Computed values

## Sn<sub>3</sub>As<sub>2</sub>P in C2/m, No. 12
r2SCAN+rVV10 results
E<sub>f</sub>: 0.0 eV/atom

## MgBa<sub>2</sub>Te<sub>2</sub>Cl<sub>2</sub> in I4/mmm, No. 139
r2SCAN results
m<sub>e</sub>*: 0.46 m₀

## CdLa3O in Pm-3m, +2% uniaxial strain along [110]
AM05 results
total energy per atom referenced to zero strain: 2.499 meV atom⁻¹
uniaxial stress (tension positive): 1.695 GPa

## Mo<sub>2</sub>TiTaSi<sub>4</sub> in Pm, No. 6
r2SCAN results
intrinsic resistivity at 300 K: 60 μΩ-cm

## PdO2 in P63mc, +1% biaxial strain in the (0001) plane
r2SCAN+D3(BJ) results
remark: without LO-TO splitting
highest Γ-point phonon frequency: 600 cm^-1

## Pd<sub>3</sub>Co<sub>2</sub>MnTi<sub>3</sub>Zr<sub>3</sub> in Cmm2, No. 35
SevenNet-l3i5 (machine-learned potential) results
Voigt–Reuss–Hill shear modulus: 24.98 GPa
E<sub>VRH</sub>: 70.77 GPa
maximum phonon frequency at Γ (simulation cell): 233.1 cm^-1
enthalpy of mixing ΔH<sub>mix</sub> from the P4mm end members ZrTiCoPd and ZrTiMnPd: -8.446 meV atom⁻¹
ν<sub>VRH</sub>: 0.417
polycrystalline longitudinal sound velocity: 4.739 km/s

## CuNi<sub>4</sub>Y in F-43m, No. 216
HISS results
bulk modulus K: 151 GPa

## Lu<sub>3</sub>GeSe<sub>2</sub> in Immm, No. 71, cell parameters taken from Sc<sub>3</sub>GeSe<sub>2</sub>
PBEsol results
softest optical mode frequency at q = 0 (negative if unstable): 72.17 cm^-1

## In<sub>6</sub>AsP<sub>2</sub>Sb<sub>3</sub> in C2/m, No. 12
PET-MAD-S 1.6 (machine-learned potential) results
Voigt–Reuss–Hill shear modulus: 24.49 GPa
E<sub>VRH</sub>: 64.55 GPa
maximum phonon frequency at Γ (simulation cell): 217.1 cm^-1
enthalpy of mixing ΔH<sub>mix</sub> from the R-3m end members In<sub>2</sub>AsSb and In<sub>2</sub>PSb: 1.189 meV atom⁻¹
ν<sub>VRH</sub>: 0.318
polycrystalline longitudinal sound velocity: 3.712 km/s

## OsSrK<sub>2</sub>O<sub>6</sub> in Fm-3m, No. 225
MACE-MPA-0 (machine-learned potential) results
bulk modulus K: 74 GPa

## NiGaAl in F-43m, on the lattice of CuGaAl
r2SCAN+rVV10 results
DOS within ~0.2 eV of E<sub>F</sub>: 0.417 states/eV per atom
average electron speed at the Fermi level: 9.478 10⁵ m/s
maximum local spin moment: 0.000 Bohr magnetons

## NbS<sub>2</sub> in R-3m, No. 166, biaxial ε<sub>∥</sub> = -1%, (0001) plane
HSE06+D3(BJ) results
DOS within ~0.2 eV of E<sub>F</sub>: 0.423 states/eV per atom
average electron speed at the Fermi level: 6.000 10⁵ m/s
total energy per atom referenced to zero strain: 2.547 meV atom⁻¹
mean biaxial stress (tension positive): -2.278 GPa

## CuMgKS<sub>2</sub> in P2/c, No. 13
r2SCAN results
E<sub>f</sub>: -1.2 eV/atom

## ZrMo3C2N2 in Pmmm
PBEsol results
remark: without LO-TO splitting
highest Γ-point phonon frequency: 622 cm^-1

## Al4Si3GeP4 in Cm
PBEsol results
atomic volume: 21 Å3/atom

## Al<sub>2</sub>BP<sub>3</sub> in P3m1, No. 156, 4.5 GPa
PET-OMat-S (machine-learned potential) results
atomic volume: 17 Å3/atom

## In<sub>3</sub>Ru in P4<sub>2</sub>/mnm, No. 136, sheared by +2.4% between the [001] and [110] axes
r2SCAN results
total energy per atom referenced to zero strain: 2.661 meV atom⁻¹
shear stress τ: 1.579 GPa

## TaBa<sub>2</sub>ScO<sub>6</sub> in Amm2, No. 38
HSE06 results
theoretical smallest direct gap: 2.997 eV
experiment: TaBa2ScO6 (Fm-3m): band gap = 4.66 eV (powder, diffuse reflectance)

## Li<sub>2</sub>Rb<sub>2</sub>TeSe in Imma, No. 74, +2% uniaxial deformation along [001]
r2SCAN results
theoretical smallest direct gap: 2.770 eV

## Ga<sub>2</sub>Pd in Fm-3m, No. 225
MACE-MPA-0 (machine-learned potential) results
softest optical mode frequency at q = 0 (negative if unstable): 148.5 cm^-1

## InAl<sub>3</sub>AsBi<sub>3</sub> in Amm2, No. 38
r2SCAN results
softest optical mode frequency at q = 0 (negative if unstable): 36.93 cm^-1

## Pb<sub>5</sub>Se<sub>4</sub>Te in R-3m, No. 166
r2SCAN results
E<sub>f</sub>: -0.6 eV/atom

## Pb<sub>5</sub>SrTe<sub>6</sub> in C2/m, No. 12
HSE06 results
atomic volume: 35 Å3/atom

## SnSe<sub>2</sub> in Fdd2, No. 43
PBEsol results
atomic volume: 30 Å3/atom
experiment: SnSe2 (P-3m1): volume = 25.64 Å³/atom (diffraction)